Pb₂AgLiCl₆ [R3] by DFT-r2SCAN => theoretical Eg^dir 3.798 eV
Ba2Mg2AlGa5 [C222] by DFT (LDA) => theoretical energy gap 0.00 eV
NiNa₂O₂ [R3̄m] by DFT-PBEsol => atomic volume 13.6 A^3/atom [observed: NiNa2O2 (Cmc21): volume = 11.84 Å³/atom (diffraction)]
Al₂Ru₅Ta₂Ti [P4/mmm] by SOGGA => D(E) averaged from about 0.2 eV below to about 0.2 eV above EF 0.352 states/eV per atom